C40 TaGe$_{2}$(0001) surface, film thickness 9.0 Å by DFT-PBEsol -> work function Φ 4.4 eV
RuNiAl3 (I4mm), (110) surface, 8.6 Å film by DFT-r2SCAN -> work function Φ 4.7 eV
LiPt, thin (11$\bar{2}$0)-oriented layer, approximately 8 Å thick, with In on the outermost Li sites by DFT-PBE -> work function Φ 4.3 eV
AgCuIn$_{4}$, thin (100)-oriented layer, approximately 10 Å thick, with Pd on the outermost In sites by DFT-r2SCAN -> work function Φ 4.4 eV
VCo$_{2}$NiSi$_{2}$(100) surface (Pmn2$_{1}$, orthorhombic), film thickness 3.6 Å by rVV10 -> work function Φ 4.8 eV
dhcp Au(0001) surface, film thickness 11.9 Å by DFT-PBE -> work function Φ 5.2 eV; vs experiment: Au (phase not stated): work function = 5.1 eV (clean surface in vacuum)
Fe$_{2}$O$_{3}$(0001) surface (R$\bar{3}$c, rhombohedral), film thickness 8.8 Å by DFT-PBEsol -> work function Φ 3.7 eV; vs experiment: Fe2O3 (α, R-3c): work function = 4.5 eV (single crystal, (0001) face, ion-bombarded surface)
AuCu3Sn4 (P-3m1), (10-10) surface, 7.2 Å film by DFT-PBEsol -> work function Φ 4.3 eV
CuAuSn, thin (001)-oriented layer, approximately 13 Å in thickness, {001}-oriented in the parent tetragonal frame, antimony in place of the outermost tin by DFT-r2SCAN -> work function Φ 4.8 eV
FePtNi$_{2}$(110) surface (Pmmm, orthorhombic), film thickness 4.1 Å by DFT (LDA) -> work function Φ 5.5 eV
RuAsN(100) surface (Pmn2$_{1}$, orthorhombic), film thickness 8.5 Å by DFT-PBEsol -> work function Φ 4.5 eV
anti-CdI2-type Ta$_{2}$C(10$\bar{1}$0) surface, film thickness 8.0 Å by DFT-PBEsol -> work function Φ 3.8 eV
GeSb$_{2}$Se$_{4}$ (R3m, rhombohedral), 2D sheet, number of layers: 2 by DFT (LDA) (remark: doubtful) -> work function Φ 5.8 eV
NiSe (P4/nmm, tetragonal), 2D sheet, number of layers: 1 by PBE+D3(BJ) (remark: doubtful) -> work function Φ 4.9 eV
Fe$_{3}$Co(010) surface (Immm, orthorhombic), film thickness 5.9 Å by DFT-PBEsol -> work function Φ 4.9 eV
graphite (C) (P6$_{3}$/mmc, hexagonal), 2D sheet, number of layers: 2 by DFT-HSE06 (remark: doubtful) -> work function Φ 4.3 eV; vs experiment: C (graphene, P63/mmc): work function = 4.5 eV (monolayer, UPS)